DFT results

InTeCl (indium telluride chloride) (P63mc)
functional: PBE+D3(BJ)
mean atomic volume: 30.5 Å³ per atom

Zr2CSn MAX phase (P63/mmc)
functional: PET-MAD-S 1.6 (machine-learned potential)
mean atomic volume: 18.2 Å³ per atom

rock-salt potassium fluoride
functional: SCAN
mean atomic volume: 18.4 Å³ per atom
experiment: volume = 19.11 Å³/atom (diffraction)

SnGe2STe2 (Cm)
functional: DFT (PBE)
mean atomic volume: 27.7 Å³ per atom

SnZr4Hf3 (Pmm2), +3% uniaxial deformation along [001]
functional: MACE-MPA-0 (machine-learned potential)
mean atomic volume: 22.9 Å³ per atom

SnGeSiO6 (P2)
functional: DFT (PBE)
mean atomic volume: 17.8 Å³ per atom

InVLu (Fmm2)
functional: MACE-MPA-0 (machine-learned potential)
mean atomic volume: 21.5 Å³ per atom

LaLuO3 (R-3c), at 8 GPa
functional: DFT (PBEsol)
mean atomic volume: 13.8 Å³ per atom

Re3B (Cmcm), -1% biaxial strain in the (001) plane
functional: PET-OMat-S (machine-learned potential)
mean atomic volume: 12.5 Å³ per atom
experiment: unstrained Re3B (Cmcm): volume = 12.21 Å³/atom (diffraction)

MnZrO3 (R-3), -0.8% uniaxial strain along [1-100]
functional: DFT (PBEsol)
mean atomic volume: 11.9 Å³ per atom

Au5Ba (P6/mmm)
functional: DFT (LDA)
mean atomic volume: 20.8 Å³ per atom
experiment: volume = 21.23 Å³/atom (diffraction)

Li4CTe6O (P-62m)
functional: MACE-MPA-0 (machine-learned potential)
mean atomic volume: 23.6 Å³ per atom

NiPt2PdSi4 (Pm), P = 8 GPa
functional: PET-MAD-S 1.6 (machine-learned potential)
mean atomic volume: 13.6 Å³ per atom

Pb3S2Se (I4/mmm)
functional: SevenNet-l3i5 (machine-learned potential)
mean atomic volume: 28.1 Å³ per atom

fluorite-type Ga2Pt
functional: DFT (PBEsol)
mean atomic volume: 17.5 Å³ per atom
experiment: volume = 17.21 Å³/atom (diffraction)

face-centered cubic palladium
functional: TPSS
mean atomic volume: 14.9 Å³ per atom
experiment: volume = 14.71 Å³/atom (diffraction)